Task: estimate the r2SCAN meta-GGA result for the neutral I vacancy (next to 2 Mg) in cesium magnesium iodide Cs$_2$MgI$_4$ (I4/mmm, #139) (35-atom cell).
Answer: calculated widest gap in the density of states around E$_F$ 3.233 eV and calculated occupied-unoccupied gap 0.000 eV

Task: estimate the HISS result for Cu$_2$CdSnS$_2$Se$_2$ (Fmm2, #42) (remark: doubtful).
Answer: calculated widest gap in the density of states around E$_F$ 1.488 eV

Task: estimate the HSE06 hybrid DFT result for In substituting for B in low-pressure Mg$_3$BN$_3$ (1 in 8).
Answer: calculated widest gap in the density of states around E$_F$ 2.371 eV and calculated occupied-unoccupied gap 2.371 eV

Q: What does HSE06 hybrid DFT give for the neutral Be vacancy in beryllium cadmium selenide BeCdSe$_2$ (P$\bar{4}$m2, #115) (32-atom cell)?
A: The calculated widest gap in the density of states around E$_F$ is 2.421 eV and the calculated occupied-unoccupied gap is 0.000 eV.

Q: What does r²SCAN+SOC give for Ag2W2O7 (P-1)?
A: The calculated widest gap in the density of states around E$_F$ is 1.778 eV and the calculated occupied-unoccupied gap is 1.778 eV.

Task: estimate the HSE06 hybrid DFT result for TlMo$_2$O$_2$Cl$_7$ (P$\bar{1}$, #2) (remark: doubtful).
Answer: calculated widest gap in the density of states around E$_F$ 2.419 eV

Task: estimate the DD-r²SCANH result for Br substituting for Cl in ZrCl$_2$I$_2$ (P2/c, #13) (1 in 12).
Answer: calculated widest gap in the density of states around E$_F$ 3.896 eV and calculated occupied-unoccupied gap 3.896 eV

Q: What does r2SCAN meta-GGA give for Na substituting for K in ordered KTa$_{0.5}$Nb$_{0.5}$O$_3$ (Imm2, #44) (1 in 8) (remark: doubtful: the cells may differ in a second way, such as a distortion that only some of them made, so their differences needn't come from the stated change)?
A: The calculated widest gap in the density of states around E$_F$ is 2.571 eV and the calculated occupied-unoccupied gap is 2.571 eV.
Experiment gives undoped KTa0.5Nb0.5O3 (alloy) a band gap of 3.6 eV.

Q: What does HSE06 hybrid DFT give for a neutral interstitial Cu atom in gallium aluminum antimonide Ga$_4$Al$_3$Sb$_7$ (R3, #146) (28-atom cell)?
A: The calculated widest gap in the density of states around E$_F$ is 1.027 eV and the calculated occupied-unoccupied gap is 0.000 eV.

Q: What does r²SCAN+D3(BJ)-ATM give for ordered In$_{0.5}$Al$_{2.5}$N$_2$As (R3, #146)?
A: The calculated widest gap in the density of states around E$_F$ is 1.061 eV and the calculated occupied-unoccupied gap is 1.061 eV.

Q: What does rVV10 give for a Bi_Cd center in PbCdI4 (C2/m, no. 12) (1 of 6 replaced)?
A: The calculated widest gap in the density of states around E$_F$ is 1.803 eV and the calculated occupied-unoccupied gap is 0.000 eV.

Task: estimate the DFT (PBEsol) result for Sb substituting for Se in BaYAgS$_2$Se (Cmcm, #63) (1 in 6) (remark: doubtful: the moment doesn't fit the electron count, so bands are partly filled on this k-mesh).
Answer: calculated widest gap in the density of states around E$_F$ 0.803 eV and calculated occupied-unoccupied gap 0.000 eV

Task: estimate the RS-DDH result for Bi substituting for Sn in PbSnO3 (R-3) (1 in 8) (remark: doubtful).
Answer: calculated widest gap in the density of states around E$_F$ 1.842 eV
In the lab, undoped PbSnO3 (Fd-3m) shows a band gap of 2.8 eV (powder, UV-vis diffuse reflectance).

Q: What does DFT-LDA give for the potassium calcium tin oxide K$_2$CaSnO$_4$ (P2/m, #10)?
A: The calculated widest gap in the density of states around E$_F$ is 1.958 eV and the calculated occupied-unoccupied gap is 1.958 eV.

Q: What does DFT-LDA give for a neutral Cd vacancy in CdZn3STe3 (Pmm2) (32-atom cell)?
A: The calculated widest gap in the density of states around E$_F$ is 0.631 eV and the calculated occupied-unoccupied gap is 0.000 eV.

Task: estimate the PBEsol0 result for Sr$_3$V$_2$AsO$_7$ (Cm, #8) (middle pair).
Answer: calculated widest gap in the density of states around E$_F$ 1.053 eV, total spin magnetic moment of the cell 2 μ_B and maximum atom-resolved spin moment 0.579 μ_B